| compound | space group | case | theory | remark | result | experiment |
|---|---|---|---|---|---|---|
| Ca-Zr-Pt compound CaZr₂Pt₃ | P4/mmm | - | PET-OMat-S (machine-learned potential) | without LO-TO splitting | highest-frequency Γ mode without LO–TO splitting 201 cm⁻¹ | - |
| Rh-Cu-Ni compound Rh₈CuNi | P4/mmm | at 4 GPa | LDA | - | density of states within about 0.2 eV of the Fermi energy 1.370 states/eV per atom | - |
| Cu2AuSn | Cmmm | on the lattice of Cu2InSn | LAK | - | calculated band gap E_g 0.0 eV | - |
| Cu-Rh-Pt-Ni compound Cu₃Rh₂PtNi₂ | Cm | - | PET-OMat-S (machine-learned potential) | - | mean atomic volume 13 Å³/atom | - |
| Y-Rh-Pt compound Y₄Rh₃Pt | P4/mmm | - | r2SCAN | - | ΔH_f -1.0 eV atom⁻¹ | - |
| Fe₆Ga₂N (iron gallium nitride) | Fm-3m | - | revTPSS | doubtful: it includes the strain energy of another functional's geometry | ΔH_f -0.1 eV atom⁻¹ | - |
| Pb₅ZnSe₆ (lead zinc selenide) | C2/m | +1% uniaxial strain along [001] | HSE06 | - | calculated lowest direct bandgap 1.185 eV | - |
| zeta-FeZn₁₃ | - | - | r2SCAN | - | unit cell dimension a 10.61 Å; b-axis lattice constant 7.484 Å; unit-cell edge length c 4.999 Å; density 7.720 g/cm³; average nearest-neighbor distance ⟨d_NN⟩ 2.531 Å; β (conventional cell) 100.9 degrees | a = 10.862, b = 7.608, c = 5.061 Å (X-ray diffraction, on the paper's own axes), density 7.18 g/cm³ (monoclinic) |
| Sr-Ca-Bi compound Sr₂CaBi₂ | Cmc2₁ | +1% biaxial strain in the (001) plane | PBEsol | doubtful: the gap is so narrow that the bands may be crossed or inverted | calculated band gap E_g 0.1 eV | - |
| K₂CdSiTe₄ | Fmm2 | - | PBEsol | - | ΔH_f -0.6 eV atom⁻¹ | - |
| Mg₃MoN₄ (magnesium molybdenum nitride) | Pmn2₁ | +0.75% biaxial strain in the (010) plane | PBEsol | doubtful | directionally averaged hole effective mass (harmonic mean) 1.684 m_e | - |
| Hf₃ZnO (hafnium zinc oxide) | Cmcm | - | r2SCAN | - | calculated band gap E_g 0.0 eV | - |